Computed values

At the DFT-LDA level, LiNbO2 (space group P63/mmc) (-3.6% uniaxial strain along [0001]) shows a CBM effective mass of 1.49 m0. At the DFT (PBEsol) level, S5Se2Sn4Te (space group #8) (biaxially strained by +2.25% in the (001) plane) shows an average volume per atom of 26 Å³ per atom. According to DFT (PBE), Ge3Ru4Si (space group #146) (biaxially strained by -0.5% in the (0001) plane) has a strain perpendicular to the (0001) plane of 0.300 %. At the DFT (PBEsol) level, O7Pb3Zr2 (space group #139) shows a CBM effective mass of 0.40 m0. According to DFT (PBEsol), Sr2RuGeO6 (space group I4/m) has an average volume per atom of 12 Å³ per atom. According to SevenNet-l3i5 (machine-learned potential), Hf3W3Ti2C4 (space group P3m1) (remark: without LO-TO splitting) has a top zone-centre optical mode of 590 cm⁻¹. At the GFN1-xTB (tight binding) level, CuPt-ordered AsGa2P shows an incompressibility of 63 GPa. In the lab, Sc2Ni2Sn (P4/mbm) shows a = 7.093, c = 3.38 Å (diffraction). According to DFT (PBE), Sc2Ni2Sn (space group P4/mbm) has a unit-cell edge length a of 7.125 Å and a unit-cell parameter c of 3.366 Å. According to DFT (PBEsol), CGeSi6 (space group #6) (biaxially strained by +2% in the (010) plane) has an E(ε) − E(0) of 9.073 meV per atom and a mean biaxial stress (tension positive) of 4.133 GPa. According to DFT (PBE), AlNbO4 (space group Imm2) (+2% biaxial strain in the (001) plane) has a longest Al bond length in the first coordination shell of 1.985 Å and a strain perpendicular to the (001) plane of -3.136 %. At the DFT-LDA level, Al4S2SeTe (space group #156) (remark: without LO-TO splitting) shows a top zone-centre optical mode of 468 cm⁻¹. According to DFT-LDA, PbSnO2 (space group P4mm) (+1.5% uniaxial strain along [110], other dimensions held) has an E(ε) − E(0) of 1.969 meV per atom and a tension-positive uniaxial stress of 2.325 GPa.